DFT results

Crystal & Symmetry & Case & Method & Result & experiment \\
\hline
InSbO$_2$ & R$\bar{3}$m, no. 166 & - & r2SCAN+D3(BJ) & density of states within about 0.2 eV of the Fermi level 0.141 states/eV per atom & - \\
AlB2-type chromium diboride & P6/mmm, no. 191 & ε$_{biax}$ = +3% in the (0001) plane & LDA & density of states within about 0.2 eV of the Fermi level 0.792 states/eV per atom; mean Fermi velocity 2.930 10⁵ m/s; largest spin moment on one atom 0.000 μB; energy relative to the unstrained cell 23.50 meV/atom; mean in-plane stress, positive in tension 18.12 GPa & unstrained CrB2 (hexagonal C32 (AlB2-type), P6/mmm): ordered moment 0.5 μB (single crystal, for Cr, neutron scattering) \\
MoCu$_3$ & Pmmm, no. 47 & - & r²SCAN & density of states within about 0.2 eV of the Fermi level 0.567 states/eV per atom; mean Fermi velocity 4.028 10⁵ m/s; energy relative to the Pmmn structure -119.5 meV/atom & - \\
Ni$_5$Cu$_3$ & R$\bar{3}$m, no. 166 & - & LDA & density of states within about 0.2 eV of the Fermi level 1.270 states/eV per atom; largest spin moment on one atom 0.330 μB & - \\
Ag$_3$Ge & P6$_3$/mmc, no. 194 & - & r2SCAN+rVV10 & density of states within about 0.2 eV of the Fermi level 0.256 states/eV per atom & - \\
UAsTe & P4/nmm & +1.5% biaxial strain in the (001) plane & MS0 & density of states within about 0.2 eV of the Fermi level 1.069 states/eV per atom; spin polarisation near the Fermi level 83.46 %; largest spin moment on one atom 2.374 μB; energy relative to the unstrained cell 3.969 meV/atom; mean in-plane stress, positive in tension 1.620 GPa & unstrained UAsTe (I4/mmm): ordered moment 1.59 μB (for U, 4.2 K, neutron powder diffraction) \\
Pd$_2$NiSn$_4$ & R$\bar{3}$m, no. 166 & under uniaxial strain of +4.5% in the [1$\bar{1}$00] direction & HSE & density of states within about 0.2 eV of the Fermi level 0.293 states/eV per atom; energy relative to the unstrained cell 7.819 meV/atom; uniaxial stress, positive in tension 2.813 GPa & - \\
Ta$_5$W$_3$ & R32, no. 155 & - & r2SCAN+rVV10 & density of states within about 0.2 eV of the Fermi level 0.988 states/eV per atom & - \\
BaPt$_2$P & I4$_1$/amd, no. 141 & ε$_{biax}$ = +4.5% in the (110) plane & HSE & density of states within about 0.2 eV of the Fermi level 0.199 states/eV per atom; energy relative to the unstrained cell 34.81 meV/atom; mean in-plane stress, positive in tension 4.813 GPa & - \\
CoZn2Ge & P63/mmc & - & rMS-RPBEl & density of states within about 0.2 eV of the Fermi level 0.264 states/eV per atom & - \\
Mn$_6$GaGe & P4/mmm, no. 123 & ε$_{biax}$ = +1% in the (100) plane & r²SCAN & density of states within about 0.2 eV of the Fermi level 0.704 states/eV per atom; spin polarisation near the Fermi level -11.80 %; largest spin moment on one atom 3.878 μB; energy relative to the unstrained cell 1.187 meV/atom; mean in-plane stress, positive in tension 1.257 GPa & - \\
LiMgLa$_2$Ru$_2$Si$_4$ & C222, no. 21 & - & GGA-PBEsol & density of states within about 0.2 eV of the Fermi level 0.746 states/eV per atom & - \\
Ru5Rh3 & Im-3m & - & HSE & density of states within about 0.2 eV of the Fermi level 0.686 states/eV per atom; spin polarisation near the Fermi level -37.79 %; largest spin moment on one atom 2.346 μB & - \\
Cu$_4$PtAl$_5$ & P4/mmm, no. 123 & - & GGA-PBEsol & density of states within about 0.2 eV of the Fermi level 0.246 states/eV per atom & - \\
PtLi8 & I4/mmm & - & r²SCAN & density of states within about 0.2 eV of the Fermi level 0.371 states/eV per atom & - \\
HfNiGa & P$\bar{6}$2m, no. 189 & ε$_{biax}$ = -1.5% in the (0001) plane & MVS & density of states within about 0.2 eV of the Fermi level 0.351 states/eV per atom & - \\